First-principles data

Within rev-vdW-DF2, alpha-SnS [Pnma] (-1.5% biaxial strain in the (100) plane) is found to have a volume per atom of 24.0 Å3/atom. Experimentally, unstrained SnS (Pnma) has a volume of 24.31 Å³/atom (diffraction).
Ni2Pd [P63/mmc, #194] was studied in MEAM (force field), where its isotropic shear modulus μ (Hill approximation) equals 54.14 GPa, its Young's modulus E in the Hill approximation equals 147.2 GPa, its elastic stiffness c11 equals 279.8 GPa, its elastic stiffness c12 equals 198.0 GPa, its elastic stiffness c13 equals 59.82 GPa and its elastic stiffness c33 equals 380.6 GPa.
Ni2Zn2SbAs [P4mm] was studied in optB88-vdW, where its volume per atom equals 15.4 Å3/atom.
Within HSE06, a sheet of Ge2SbAlS5 (-0.8% biaxial strain in its plane) is found to have a calculated smallest direct gap of 1.041 eV.
MoSeTe [P-6m2] (+3% shear strain between [11-20] and [0001]) was studied in rVV10, where its E_strain equals 0.985 meV atom⁻¹ and its shearing stress (τ) equals 0.427 GPa.
Ta3VO10 [Pm] (on the lattice of Ta3NbO10) was studied in r2SCAN+D3(BJ), where its calculated energy gap equals 1.69 eV.
CoRuSi2Sb2 [R3m, #160] ((0001) biaxial strain, ε = +1%) was studied in PBEsol, where its average DOS within approximately ±0.2 eV of the Fermi level equals 0.322 states/eV per atom, its E_strain equals 1.098 meV atom⁻¹ and its average in-plane normal stress (+ tensile, − compressive) equals 1.015 GPa.
CoMgPCl [I-4m2, #119] was studied in MACE-MPA-0 (machine-learned potential) (remark: not the ground state), where its volume per atom equals 18.7 Å3/atom.
Within EAM (force field), AlMoWTa [F-43m, #216] is found to have a volume per atom of 16.9 Å3/atom.
ferroelectric NaNO2 was studied in GW (G0W0 from PBE), where its calculated energy gap equals 6.55 eV. In experiments on it, the optical gap is 3.14 eV (single crystal, 298 K, approximate, optical absorption edge).
Within PBEsol, GaTiLa2O6 [P4/mmm, #123] (remark: doubtful) is found to have a degree of spin polarisation around EF of 56.39 %.
Within HSE06@PBE, TaLaMg2O6 [R-3, #148] ((0001) biaxial strain, ε = -2%) is found to have a calculated smallest direct gap of 6.351 eV.
Within PBE0+D3(BJ), Cu2Ti3TeP6O24 [R3] (+3% biaxial strain in the (0001) plane) is found to have a calculated smallest direct gap of 3.082 eV.
Cu2O [Pn-3m] (+3% biaxial strain in the (111) plane, other dimensions held) was studied in r2SCAN, where its calculated smallest direct gap equals 0.569 eV. In experiments on unstrained Cu2O (cuprite, Pn-3m), the band gap is 2.1 eV.
Within revPBE, ordered Si0.25Ge0.75 [R3m, #160] is found to have a calculated smallest direct gap of 0.430 eV.
Within Stillinger-Weber (force field), Zn6S2Se3Te [P3m1, #156] is found to have a volume per atom of 23.0 Å3/atom.
ordered Hf0.5Zr0.5O2 [Pc, #7] was studied in r2SCAN, where its volume per atom equals 11.2 Å3/atom.
Within HSE06@PBE, a sheet of In2SeS (remark: doubtful) is found to have a valence band maximum below the vacuum level of 6.64 eV.
tetragonal RuTa (initial space group Cmmm) was studied in PBE (remark: doubtful: it includes the strain energy of another functional's geometry), where its ΔE relative to P4/mmm equals 0.64 meV atom⁻¹.
WMoCo2 [Cmmm] was studied in PET-OMat-S (machine-learned potential), where its E_f equals 0.04 eV/atom.
Ag2InGaTe4 [Fmm2] (+1.2% uniaxial strain along [010]) was studied in PET-OMAD-S (machine-learned potential), where its E_strain equals 0.683 meV atom⁻¹ and its uniaxial stress (tension positive) equals 0.570 GPa.
Within r2SCAN+rVV10, ordered WTiS1.5Se2.5 [P3m1, #156] (remark: doubtful: it includes the strain energy of another functional's geometry) is found to have an E_f of -0.97 eV/atom.
elpasolite LaLiCs2Cl6 was studied in HSE06@PBE (remark: doubtful), where its calculated smallest direct gap equals 8.278 eV.
ordered Hf0.4Zr0.6N [C2/m, #12] was studied in PET-OMat-S (machine-learned potential), where its isotropic shear modulus μ (Hill approximation) equals 132.2 GPa, its Young's modulus E in the Hill approximation equals 335.6 GPa, its polycrystalline Poisson's ratio ν (Hill average) equals 0.269, its polycrystalline P-wave velocity equals 6.558 km s⁻¹, its S-wave velocity of the polycrystalline material equals 3.685 km s⁻¹ and its Debye temperature derived from elastic moduli equals 533.9 K.